Computed values

When trigonal ZrAl$_2$Si$_2$ (P$\bar{3}$m1) is calculated with PET-MAD-S 1.6 (machine-learned potential), the volume per atom is 18.2 A^3/atom. We ran r²SCAN on hexagonal BaMgPH (P6$_3$mc) ((0001) biaxial strain, ε = -3%) and found that its calculated band gap E$_g$ is 1.30 eV. We ran MACE-MPA-0 (machine-learned potential) on BeZnS2 (R3m) (+1.6% biaxial strain in the (0001) plane, other dimensions held) and found that its total energy per atom referenced to zero strain is 4.952 meV/atom and its mean in-plane stress σ$_∥$ (positive = tensile) is 2.779 GPa. When hexagonal Hf$_2$ZrTiN$_4$ (P$\bar{6}$m2) is calculated with GGA-PBEsol, the lowest zone-center optical phonon frequency (negative if imaginary) is 89.59 cm-1, the e-ph resistivity at 300 K (I ∥ ab) is 30.34 micro-ohm cm, the phonon resistivity ρ$_{ph}$ parallel to c at T = 300 K is 10.49 micro-ohm cm, the λ is 0.363 and the electron mean free path at 300 K is 8.554 nm. When YSc3Ga2N6 (P2/m) (on the lattice of YSc3In2N6) is calculated with HISS, the calculated band gap E$_g$ is 2.08 eV. When AgTlTe (P4/nmm) is calculated with WC, the calculated direct gap E$_g$,dir is 0.894 eV. When hexagonal Ba$_5$CaSr$_2$Ta$_4$O$_{18}$ (P$\bar{6}$) is calculated with r²SCAN, the one-third of the trace of the high-frequency dielectric tensor is 3.674, the n$_{avg}$ (long-wavelength limit, mean over directions) is 1.917 and the Δn (n$_e$ − n$_o$) is -0.086. We ran LDA+SOC on NaCeS2 (R-3m) (on the lattice of NaCeSe2) and found that its net spin moment is 0.23 μ_B/atom. We ran SevenNet-0+D3(BJ) (machine-learned potential) on monoclinic SrCaMgTeO$_6$ (Cm) (remark: doubtful: the cell and its end members may not have kept one structure) and found that its E$_{mix}$ (ref. Sr$_2$MgTeO$_6$ and Ca$_2$MgTeO$_6$, both C2/m) is 9.154 meV/atom. We ran HSE06 on TiS (Cmcm) and found that its volume per atom is 14.4 A^3/atom. In experiments on TiS (R-3m), the volume is 14.86 Å³/atom (diffraction). We ran GGA-PBEsol on cubic CrRu$_2$Ga (Fm$\bar{3}$m) and found that its electronic DOS in a window of about ±0.2 eV centered on the Fermi energy is 0.867 states/eV per atom, its mean Fermi velocity ⟨v$_F$⟩ is 1.870 10⁵ m/s, its spin polarisation in the vicinity of the Fermi level is 85.90 % and its maximum site-projected spin moment is 1.363 μB. When trigonal In$_4$P$_2$AsSb (P3m1) is calculated with CAM-B3LYP, the calculated band gap E$_g$ is 2.45 eV. We ran r²SCAN on tetragonal WIr$_5$Al$_4$ (P4/mmm) and found that its volume per atom is 13.7 A^3/atom. We ran GGA-PBEsol on tetragonal LaTi$_2$PdRh (I4mm) and found that its calculated band gap E$_g$ is 0.00 eV. When Au7Sn (Fm-3m) is calculated with GGA-PBEsol, the formation energy per atom is -0.02 eV per atom. We ran r²SCAN on Ta3MoCo2 (Fmm2) and found that its crystallographic density D$_x$ is 14.03 g/cm³, its mean NN distance is 2.538 angstrom, its lattice parameter a is 4.911 angstrom, its cell length b is 8.640 angstrom, its lattice parameter c is 8.445 angstrom and its mean bond length between the Mo site and its 15 nearest neighbours is 2.948 angstrom.